Calculated properties

[DFT-PBE] chalcopyrite CuInSe2 [I-42d], -1% uniaxial strain along [001]: average lateral strain = 0.395 %
[DFT-PBE] rhombohedral MgB2TiO6 [R-3], -0.8% biaxial strain parallel to (11-20): mean atomic volume = 9 Å^3/atom
[DFT-PBEsol] orthorhombic LiGaO2 [Imma]: crystallographic density D_x = 5.288 g/cm^3, mean nearest-neighbour distance = 1.991 Å, length of lattice vector a = 5.698 Å, lattice parameter b = 8.409 Å, c lattice constant = 5.697 Å; vs expt.: LiGaO2 (orthorhombic, class 2mm, Pna21): density = 4.19 g/cm³
[DFT-PBE] orthorhombic Ir2RuCuAl8 [Cmmm]: electronic density of states near the Fermi level (within about 0.4 eV) = 0.420 states/eV per atom
[DFT-r2SCAN] spinel CdRh2O4: mean atomic volume = 12 Å^3/atom
[DFT-PBE] γ-TiAl [P4/mmm]: mean atomic volume = 16 Å^3/atom
[PET-MAD-S 1.6 (machine-learned potential)] hexagonal ZnSnN2 [P-6m2], uniaxial strain ε = +2% along [1-100]: strain energy per atom = 2.097 meV atom⁻¹, stress along the uniaxial loading direction (positive for tension) = 2.788 GPa
[PET-MAD-S 1.6 (machine-learned potential)] monoclinic Ti2ZrMoC4 [C2/m], -1.5% biaxial strain parallel to (001): strain energy per atom = 8.412 meV atom⁻¹, average in-plane stress (tensile positive) = -8.446 GPa
[MACE-MPA-0 (machine-learned potential)] monoclinic InAl5 [P2/m]: ΔE_f = 0.1 eV atom⁻¹
[WC] monoclinic ZnMnTe2 [Cm] (remark: doubtful: it includes the strain energy of another functional's geometry): ΔE_f = -0.2 eV atom⁻¹
[DFT (LDA)] Sb2SeTe2 [R3m], +1% uniaxial strain along [1-100]: computed minimum direct band gap = 0.185 eV; vs expt.: unstrained Sb2SeTe2 (alloy, R-3m): band gap = 0.38 eV (4.2 K, infrared transmission)
[DFT-PBE] InAl2GaO6 [R3]: length of lattice vector a = 5.069 Å, c lattice constant = 13.49 Å, crystallographic density D_x = 5.549 g/cm^3, mean nearest-neighbour distance = 1.926 Å, d_min(O–first shell) = 1.888 Å, longest O bond length in the first coordination shell = 2.095 Å
[DFT-PBE] monoclinic ordered Hf0.5Zr0.5S2 [C2/m], +1% biaxial strain parallel to (100): hole conductivity effective mass (directional harmonic mean) = 0.669 m₀
[DFT (LDA)] rock-salt NbC [Fm-3m]: electronic density of states near the Fermi level (within about 0.2 eV) = 0.362 states/eV per atom, Fermi velocity averaged over the Fermi surface = 8.140 10⁵ m/s
[DFT-PBEsol] SnSiO4 [Cmmm], +0.5% biaxial strain in the (010) plane: length of lattice vector a = 6.307 Å, lattice parameter b = 6.430 Å, c lattice constant = 2.971 Å, crystallographic density D_x = 5.810 g/cm^3, mean nearest-neighbour distance = 1.847 Å, d_min(O–first shell) = 1.770 Å
[DFT-PBE] monoclinic TiVO4 [P21/m] (remark: doubtful: the gap is so narrow that the bands may be inverted): hole conductivity effective mass (directional harmonic mean) = 5.715 m₀
[DFT-r2SCAN] monoclinic WTi2SiO8 [Pm]: electronic density of states near the Fermi level (within about 0.4 eV) = 0.327 states/eV per atom
[DFT-PBEsol] orthorhombic TiCo2NiSi2 [Pmc21], uniaxial strain ε = +3% along [100]: mean atomic volume = 12 Å^3/atom
[DFT-PBE] Cu2MgSiO4 [P-3m1], at 9 GPa (remark: doubtful): electronic density of states near the Fermi level (within about 0.2 eV) = 0.274 states/eV per atom
[DFT-PBE] monoclinic Ti2HfO5 [Cm]: computed band gap = 0.0 eV
[PBE+U] orthorhombic Mn2ZnO3 [Immm]: mean atomic volume = 11 Å^3/atom
[SevenNet-0 (machine-learned potential)] monoclinic ordered Rb0.5Na0.5HO [Pm], uniaxial strain ε = -3% along [001]: mean atomic volume = 17 Å^3/atom
[DFT-PBE] tetragonal CeCo2Ga2 [I4/mmm]: electronic density of states near the Fermi level (within about 0.2 eV) = 1.494 states/eV per atom
[DFT-PBEsol] RuCu [C2/m], on the lattice of NiCu: electronic density of states near the Fermi level (within about 0.2 eV) = 0.688 states/eV per atom, Fermi velocity averaged over the Fermi surface = 3.756 10⁵ m/s
[DFT-r2SCAN] rhombohedral NiZn [R-3m], C2/m starting geometry (remark: doubtful: it includes the strain energy of another functional's geometry): ΔE_f = -0.1 eV atom⁻¹
[DFT-r2SCAN] orthorhombic B4N3P [Amm2] (remark: doubtful): hole conductivity effective mass (directional harmonic mean) = 0.452 m₀
[DFT-PBE] Mg3SSeTe [P3m1]: electron effective mass = 0.22 m₀
[MACE-MPA-0 (machine-learned potential)] rhombohedral HfZr2Nb2N5 [R3m], uniaxial strain ε = -0.5% along [0001]: strain energy per atom = 0.210 meV atom⁻¹, stress along the uniaxial loading direction (positive for tension) = -1.142 GPa
[PET-MAD-S 1.6+D3(BJ) (machine-learned potential)] tetragonal ordered AlSb0.8As0.2 [I-4]: G_H = 30.17 GPa, aggregate Young's modulus Y (VRH) = 76.56 GPa, elastic constant C11 = 88.87 GPa, elastic constant C12 = 34.82 GPa, elastic constant C13 = 41.96 GPa, elastic constant C33 = 81.76 GPa
[DFT-PBE] hexagonal TiWCP [P-6m2], uniaxial strain ε = +1% along [0001]: average lateral strain = -0.359 %
[DFT-PBE] rhombohedral Fe2CoPd [R3m], fixed Fe2CoNi cell: electronic density of states near the Fermi level (within about 0.2 eV) = 1.226 states/eV per atom, Fermi velocity averaged over the Fermi surface = 2.238 10⁵ m/s, maximum atom-resolved spin moment = 2.635 μ_B
[PBE+D3(BJ)] monoclinic SbGaAl6N8 [Pm]: electronic density of states near the Fermi level (within about 0.4 eV) = 0.076 states/eV per atom